Calculated properties

| crystal | space group | lab value | theory | result |
|---|---|---|---|---|
| Cs3Ag3As2 | R-3m | - | r2SCAN+rVV10 | average Cs Bader charge 0.72 e; average Ag Bader charge -0.13 e; average As Bader charge -0.89 e |
| Sc5MnIr6 | Immm | - | r2SCAN | ħω_p 4.52 eV; root-mean-square Fermi velocity 7.36 ×10⁵ m/s; ρλ 18.8 ×10⁻¹⁶ Ω m²; minimum plasma frequency 4.41 eV; largest principal plasma frequency 4.62 eV; electrical resistivity times electron mean free path (ρ·λ) for transport along the best axis 17.6 ×10⁻¹⁶ Ω m² |
| Hf3Pd12Cu | P4/mmm | - | r2SCAN | nearest-neighbour bond length d(Hf–Pd) 2.74 angstrom; nearest-neighbour bond length d(Pd–Cu) 2.76 angstrom; Pd–Pd nearest-neighbor distance 2.76 angstrom |
| Ba3TeO6 | Fm-3m | - | HSE06 | calculated Eg 5.35 eV |
| Al2PuCl8 | C2/c | - | r2SCAN+rVV10 | Pu atomic magnetic moment μ(Pu) 5.48 μB |
| NbIrB3 | Cmcm | - | r2SCAN | average Nb Bader charge 1.48 e; average Ir Bader charge -0.28 e; average B Bader charge -0.40 e |
| CsVMoF6 | Imma | - | r2SCAN+U | enthalpy of formation -2.97 eV atom⁻¹ |
| ZrVAs | Pnma | - | r2SCAN | magnitude of the V quadrupole coupling constant 2.65 MHz; highest nuclear quadrupole resonance frequency of vanadium 0.564 MHz; Vzz(As) -3.20 ×10²¹ V/m²; electric field gradient asymmetry η at the arsenic nucleus 0.52; magnitude of the As quadrupole coupling constant 24.1 MHz; highest nuclear quadrupole resonance frequency of arsenic 12.6 MHz |
| CoSn | P63/mmc | CoSn (P6/mmm): band gap = 0 eV (metallic, no gap) | r2SCAN | calculated energy gap including spin-orbit interaction 0.00 eV |
| Na4BiPu3S8 | R-3m | - | r2SCAN | μ_0M_s 0.46 T |
| Ba2EuPoO6 | C2/m | - | HSE06 | calculated Eg 0.21 eV |
| Rb3Np2PuSe6 | C2/m | - | r2SCAN+rVV10 | average Rb Bader charge 0.79 e; average Np Bader charge 1.81 e; average Pu Bader charge 1.73 e; average Se Bader charge -1.28 e |